{"compound": "tetragonal PbMgO2", "space_group": "P4/nmm", "system": "-0.8% [001] uniaxial strain", "method": "PET-OMAD-S (machine-learned potential)", "energy relative to the unstrained cell [meV/atom]": 0.156, "uniaxial stress, positive in tension [GPa]": -0.307}
{"compound": "orthorhombic InOBr", "space_group": "Pmmn", "system": "uniaxially strained by +4.5% along [010], zero transverse strain", "method": "PBE+D3(BJ)", "static dielectric constant": 8.4}
{"compound": "tetragonal ZnMg3O4", "space_group": "P4/mmm", "method": "PBE0", "calculated band gap [eV]": 5.00}
{"compound": "cubic MgLi3", "space_group": "Fm-3m", "method": "DFT-LDA", "lowest optical phonon at the zone centre (negative if imaginary) [cm⁻¹]": 230.0}
{"compound": "monoclinic Pd2TaZrSi4", "space_group": "Pm", "method": "DFT (PBEsol)", "volume [Å³/atom]": 15.6}
{"compound": "cubic AgZr3", "space_group": "Pm-3m", "system": "biaxial ε_∥ = -1%, (001) plane", "method": "DFT (PBEsol)", "density [g/cm³]": 7.780, "mean distance to the nearest neighbour [Å]": 3.041, "shortest distance from Ag to its first shell of neighbours [Å]": 3.041, "longest distance from Ag to its first shell of neighbours [Å]": 3.077, "strain normal to the (001) plane [%]": 1.342}
{"compound": "BaSrTi2O6", "space_group": "Fm-3m", "system": "+3% shear strain between [110] and [001]", "method": "DFT (PBE)", "electron effective mass [m_e]": 0.59}
{"compound": "PbGePAs", "space_group": "R3m", "method": "DFT (r2SCAN)", "calculated band gap [eV]": 0.59}
{"compound": "rhombohedral ZnGeN2", "space_group": "R3m", "method": "PET-OMat-S (machine-learned potential)", "shear modulus (Hill average) [GPa]": 78.09, "Young's modulus (Hill average) [GPa]": 198.0, "elastic constant C11 [GPa]": 265.7, "elastic constant C12 [GPa]": 95.64, "elastic constant C13 [GPa]": 66.73, "elastic constant C33 [GPa]": 288.0}
{"compound": "trigonal ZrSe2", "space_group": "P-3m1", "system": "uniaxially strained by -4.5% along [11-20], zero transverse strain", "method": "PBE+D3(BJ)", "mean distance to the nearest neighbour [Å]": 2.658, "shortest distance from Zr to its first shell of neighbours [Å]": 2.658, "longest distance from Zr to its first shell of neighbours [Å]": 2.682}
{"compound": "IrCu", "space_group": "P4/mmm", "method": "DFT (PBEsol)", "volume [Å³/atom]": 12.9}
{"compound": "NbMoO5", "space_group": "Amm2", "system": "-1.5% uniaxial strain along [001], other dimensions held", "method": "DFT (PBEsol)", "magnetic moment [μB/atom]": 0.08}
{"compound": "rock-salt AgCl", "space_group": "Fm-3m", "method": "DFT (PBEsol)", "static dielectric constant": 12.2, "experiment": "static permittivity = 12.3 (at 2 MHz)"}
{"compound": "monoclinic Ir3RuO8", "space_group": "C2/m", "method": "DFT (r2SCAN)", "density of states within about 0.4 eV of the Fermi level [states/eV per atom]": 0.457}
{"compound": "rhombohedral CuAgCl2", "space_group": "R-3m", "system": "at a pressure of 4 GPa", "method": "DFT (PBE)", "volume [Å³/atom]": 18.0}
{"compound": "monoclinic CuNa2F4", "space_group": "P21/c", "system": "+2% [010] uniaxial strain", "method": "DFT (PBE)", "largest spin moment on one atom [μB]": 0.710, "energy relative to the unstrained cell [meV/atom]": 0.546, "uniaxial stress, positive in tension [GPa]": 0.861}
{"compound": "monoclinic CrCuO2", "space_group": "C2/m", "system": "biaxial ε_∥ = +1%, (001) plane", "method": "DFT (PBEsol)", "largest spin moment on one atom [μB]": 2.688, "energy relative to the unstrained cell [meV/atom]": 1.031, "mean in-plane stress, positive in tension [GPa]": 1.880, "experiment": "unstrained CrCuO2 (R-3m): ordered moment = 2.8 μB (single crystal, for Cr, 5 K, neutron diffraction)"}
{"compound": "tetragonal Co9YSi2", "space_group": "I41/amd", "method": "DFT (PBE)", "lattice constant a [Å]": 9.645, "lattice constant c [Å]": 6.269}
{"compound": "tetragonal HfCaO2S", "space_group": "P4/mmm", "system": "at a pressure of 6 GPa", "method": "SevenNet-l3i5 (machine-learned potential)", "remark": "without LO-TO splitting", "highest zone-center phonon [cm-1]": 543}
{"compound": "orthorhombic CrSBr", "space_group": "Pmmn", "method": "rev-vdW-DF2", "longest distance from Cr to its first shell of neighbours [Å]": 2.507}
{"compound": "orthorhombic Ti2BiLiO6", "space_group": "Pmm2", "system": "-1.2% [100] uniaxial strain", "method": "DFT (PBE)", "longest distance from Li to its first shell of neighbours [Å]": 2.015, "mean transverse strain [%]": 0.613}
{"compound": "hexagonal MoWSe2Te2", "space_group": "P-6m2", "method": "rev-vdW-DF2", "formation energy [eV/atom]": -0.37}
{"compound": "cubic NiRuMnGe", "space_group": "F-43m", "method": "MACE-MPA-0 (machine-learned potential)", "remark": "without LO-TO splitting", "highest zone-center phonon [cm-1]": 221}
{"compound": "Pb8S3Se5", "space_group": "P2/m", "method": "DFT (PBE)", "remark": "doubtful: it includes the strain energy of another functional's geometry", "formation energy [eV/atom]": -0.54}